Computed values

Crystal & Space group & System & Functional & Remark & Result & experiment \\
\hline
MoMnAl & I4mm, #107 & - & DFT (r2SCAN) & without LO-TO splitting & top zone-centre optical mode 377 cm-1 & - \\
strontium hexafluorosilicate & Fm-3m, #225 & on the lattice of SrTiF6 & B3LYP & - & computed direct gap Eg,dir 8.860 eV & - \\
ordered PbHf0.5Zr0.5O3 & P1, #1 & at 6 GPa & HISS & - & computed energy gap 4.2 eV & - \\
BaGa2 & I41/amd & - & PET-MAD-S 1.6 (machine-learned potential) & - & V/N 28 Å³ per atom & - \\
C54-titanium disilicide & - & -0.8% biaxial strain in the (100) plane & HSEsol & - & electronic DOS in a window of about ±0.2 eV centered on the Fermi energy 0.277 states/eV per atom & - \\
Zr2N2S & I4/mmm, #139 & - & r2SCAN+SOC & - & enthalpy of formation -1.8 eV atom⁻¹ & - \\
PdCu & R-3m, #166 & - & r2SCAN+rVV10 & doubtful: it includes the strain energy of another functional's geometry & total energy with respect to the CsCl structure type 39.80 meV/atom & - \\
Al8NP7 & P-4m2, #115 & at 1.5 GPa & hybrid DFT (HSE06) & - & computed direct gap Eg,dir 1.690 eV & - \\
ordered Sc0.5In0.5N & I4_1/amd, #141 & at 2.5 GPa & PET-MAD-S 1.6 (machine-learned potential) & - & Tr(κL)/3 at room temperature 15.94 W m-1 K-1; phonon thermal conductivity κph in the plane normal to c at room temperature 16.26 W m-1 K-1; κL,c(300 K) 15.30 W m-1 K-1; mean phonon thermal conductivity κph at room temperature, excluding phonon-isotope scattering 15.95 W m-1 K-1 & - \\
AlCu & P6/mmm, #191 & -2.4% uniaxial strain along [1-100] & AM05 & - & electronic DOS in a window of about ±0.2 eV centered on the Fermi energy 0.301 states/eV per atom; E_strained − E_unstrained 3.415 meV/atom; uniaxial tensile stress (negative in compression) -3.264 GPa & - \\
HHgOF & Pnma, #62 & - & AM05 & - & direction-averaged hole mass mh (harmonic mean) 1.466 m₀ & - \\
ordered Al0.2In0.4Ga0.4As & Cm, #8 & - & PET-OMAD-S (machine-learned potential) & - & VRH shear modulus G 29.75 GPa; Young's modulus (Voigt–Reuss–Hill average) 76.41 GPa; frequency of the highest optical mode at Γ in the computed cell 341.1 cm-1; enthalpy of mixing ΔH_mix from the Imm2 end members Al3Ga2As5 and In3Ga2As5 2.275 meV/atom; Voigt-Reuss-Hill Poisson ratio ν_VRH 0.284; empirical Vickers hardness estimate 4.492 GPa & - \\
Ge4Si3C & Pm & -3.6% biaxial strain in the (100) plane, other dimensions held & SG4 & - & electronic DOS in a window of about ±0.2 eV centered on the Fermi energy 0.195 states/eV per atom; E_strained − E_unstrained 32.72 meV/atom; average in-plane stress (tensile positive) -8.134 GPa & - \\
CaAuSb & P6_3mc, #186 & - & PET-OMat-S (machine-learned potential) & - & elastic stiffness constant C44 25.48 GPa; Voigt-Reuss-Hill Poisson ratio ν_VRH 0.276; longitudinal acoustic velocity (polycrystalline average) 3.134 km/s; transverse sound velocity vt of the polycrystalline aggregate 1.744 km/s; elastic-constant Debye temperature TD 196.6 K & - \\
MgPb2SnS4 & C2/m, #12 & - & PET-OMat-S (machine-learned potential) & - & V/N 24 Å³ per atom & - \\
RbAgH3 & I4/mmm, #139 & - & DFT (r2SCAN) & - & elastic stiffness constant C13 12.19 GPa; elastic stiffness constant C33 30.77 GPa; elastic stiffness constant C44 15.61 GPa; Voigt-Reuss-Hill Poisson ratio ν_VRH 0.224; longitudinal acoustic velocity (polycrystalline average) 2.679 km/s; transverse sound velocity vt of the polycrystalline aggregate 1.598 km/s & - \\
W3MoCo2 & Fmm2 & - & hybrid DFT (HSE06) & doubtful: it includes the strain energy of another functional's geometry & enthalpy of formation 0.3 eV atom⁻¹ & - \\
Sr4ZnTl & P4/mmm, #123 & - & hybrid DFT (HSE06) & without LO-TO splitting & top zone-centre optical mode 115 cm-1 & - \\
Al8N5P3 & P3m1, #156 & - & PET-OMat-S (machine-learned potential) & - & VRH shear modulus G 53.95 GPa; Young's modulus (Voigt–Reuss–Hill average) 141.2 GPa; elastic stiffness constant C11 197.7 GPa; elastic stiffness constant C12 63.80 GPa; elastic stiffness constant C13 88.79 GPa; elastic stiffness constant C33 239.1 GPa & - \\
Fe6Co4NiPd & C2/m, #12 & - & HSE12s & doubtful: the cell isn't fully relaxed & V/N 13 Å³ per atom & - \\
SrPdP & I4_1md, #109 & -1.5% uniaxial strain along [100] & MACE-MPA-0 (machine-learned potential) & - & V/N 22 Å³ per atom & - \\
MnCoAl4 & P4/mmm & - & DFT (LDA) & - & computed energy gap 0.0 eV & - \\
zircon-type lutetium phosphate & I4_1/amd, #141 & at 16 GPa & DFT (PBEsol) & - & V/N 11 Å³ per atom & LuPO4 (I41/amd) at ambient pressure: volume 11.44 Å³/atom (298 K, diffraction) \\
Sc3Al3PNO6 & Cm, #8 & - & DFT (r2SCAN) & - & computed energy gap 2.3 eV & - \\